Calculated properties

Formula, Space group, Case, experimental value, Theory, Remark, Result
Mn2PtPdNi4, Pmmm, -, -, DFT-PBE, -, "near-Fermi-level density of states (DOS, window half-width ≈ 0.2 eV) 0.963 states/eV per atom; spin polarisation in the vicinity of the Fermi level 10.13 %; max. atomic spin moment ms 3.309 μ_B"
Pd3Fe, "Pmmn, #59", -, -, MEAM (force field), without LO-TO splitting, highest-frequency Γ mode without LO–TO splitting 197 cm⁻¹
ordered In0.5Al0.5P0.75As0.25, "Pm, #6", -, -, DFT-PBEsol, -, directional harmonic mean hole mass ⟨1/mh*⟩⁻¹ 0.208 mₑ; GH 36.23 GPa; isotropic Young's modulus in the Voigt–Reuss–Hill (VRH) scheme 93.10 GPa; νH 0.285; empirically predicted hardness HV 5.470 GPa
lithium chloride (LiCl), "P63mc, #186", -, LiCl (Fm-3m): volume 17.00 Å³/atom (diffraction), PET-OMat-S (machine-learned potential), -, cell volume per atom 20.9 Å^3/atom
alpha-cristobalite SiO2, P41212, +2% uniaxial strain along [001], -, DFT (LDA), -, strain energy 0.685 meV per atom; uniaxial stress (tension positive) 0.881 GPa
ordered Ge0.75Si0.25O2, "Immm, #71", -, -, revTPSS, doubtful: it includes the strain energy of another functional's geometry, enthalpy of formation -1.93 eV per atom
Ga6Al2P7As, P3m1, +1.5% biaxial strain in the (0001) plane, -, WC, -, directional harmonic mean hole mass ⟨1/mh*⟩⁻¹ 0.295 mₑ
Sr4As2O, I4/mmm, -, -, DFT (LDA), -, lowest zone-center optical phonon frequency (negative if imaginary) 66.39 cm⁻¹
IrPd2NiSi4, "Pm, #6", -, -, DFT-PBEsol, -, "near-Fermi-level density of states (DOS, window half-width ≈ 0.2 eV) 0.230 states/eV per atom"
Li3FeNi2O6, "C2/m, #12", -, -, DFT-r2SCAN, -, max. atomic spin moment ms 4.020 μ_B
Ti3B2Si, P63/mmc, -1.6% biaxial strain in the (0001) plane, -, DFT-PBE, -, cell volume per atom 12.9 Å^3/atom
NbW3CN3, Cm, -, -, DFT (LDA), -, "near-Fermi-level density of states (DOS, window half-width ≈ 0.2 eV) 0.359 states/eV per atom"
Ge2BiSb3Se8, C222, -, -, LAK, -, calculated bandgap 0.00 eV
delafossite LaCuO2, "R-3m, #166", "+1.5% biaxial strain parallel to (0001), zero out-of-plane strain", -, HSE06+D3(BJ), "doubtful: the step to a band edge, which was taken from another method's bands, may not hold here", calculated direct band gap 4.111 eV
ordered PbS0.5Se0.5, "P4/nmm, #129", -, -, rVV10, -, cell volume per atom 28.9 Å^3/atom
TiTaNb4N6, "P3m1, #156", -, -, PET-OMat-S (machine-learned potential), -, B0 260 GPa
BiPTa2O4Se4, Cm, -, -, DFT-PBEsol, -, cell volume per atom 20.4 Å^3/atom
tetragonal SrHfO3, I4/mcm, -0.8% biaxial strain in the (001) plane, "unstrained SrHfO3 (cubic perovskite, Pm-3m): band gap 6.1 eV", DFT-PBE, -, calculated bandgap 4.11 eV
Bi6Te5Se, "P3m1, #156", -, -, GFN1-xTB (tight binding), -, lowest zone-center optical phonon frequency (negative if imaginary) 14.04 cm⁻¹
ordered Mg0.75Zn0.25S0.75Se0.25, "Pmm2, #25", (001) plane strained biaxially by -2%, -, WC, doubtful, directional harmonic mean hole mass ⟨1/mh*⟩⁻¹ 0.843 mₑ
HfGeSi2O8, P2221, -, -, DFT-PBE, -, calculated bandgap 3.15 eV
LuNbS6, -, "freestanding sheet, uniaxially strained in-plane by -1.5%, normal to a shortest lattice vector", -, DFT-r2SCAN, -, E_vac − EF 6.12 eV
1T-HfSe2, P-3m1, -, band gap 1.13 eV (n-type), GW (G0W0@PBE), -, calculated bandgap 1.03 eV
ordered InP0.2As0.8, "I-4, #82", (001) plane strained biaxially by +1%, -, DFT-PBEsol, -, strain energy 1.189 meV per atom; mean in-plane stress σ∥ (positive = tensile) 0.706 GPa